[DFT (LDA)] AuSnBi in I4mm: density of states within about 0.2 eV of the Fermi level = 0.427 states/eV per atom
[DD-RSH-CAM] krypton in P63/mmc: calculated band gap = 12.55 eV [observed: Kr (Fm-3m): band gap 11.59 eV]
[WC] R-phase bismuth ferrite, -1% (11-20) biaxial strain: largest spin moment on one atom = 3.586 μB [observed: unstrained BiFeO3 (perovskite, R3c): ordered moment 3.7 μB (for Fe, neutron diffraction)]
[SevenNet-l3i5 (machine-learned potential)] MnCo8 in I4/mmm: energy of formation = 0.03 eV per atom
[HSE06+D3(BJ)] Cu2ZrO3 in P21/m: calculated smallest direct gap = 2.977 eV
[HSEsol] LaFe3O4 in Pm-3n, on the lattice of LaAg3O4: density of states within about 0.4 eV of the Fermi level = 0.330 states/eV per atom, spin polarisation near the Fermi level = -76.19 %, largest spin moment on one atom = 3.563 μB
[HSEsol] HfMo6P4 in P-6m2: density of states within about 0.4 eV of the Fermi level = 0.466 states/eV per atom
[r²SCAN+D3(BJ)] AsO in Cmc21, at 4.5 GPa: density of states within about 0.4 eV of the Fermi level = 0.217 states/eV per atom